LaZn3 (space group P63/mmc) by GGA-PBEsol -> electronic density of states near the Fermi level (within about 0.2 eV) 0.712 states/eV per atom
full-Heusler Co₂FeAl, -0.75% uniaxial strain along [111] by r²SCAN -> electronic density of states near the Fermi level (within about 0.2 eV) 0.274 states/eV per atom, Fermi-surface average of v_F 6.123 10⁵ m/s, spin polarization around the Fermi energy 36.50 %, maximum local spin moment 2.943 μ_B, strain energy 0.744 meV atom⁻¹, stress along the uniaxial loading direction (positive for tension) -2.922 GPa [measured: CoFe0.5Al0.5 (Pm-3m): ordered moment = 2.68 μB (film, 10 nm, for Fe, 300 K, XMCD sum rules)]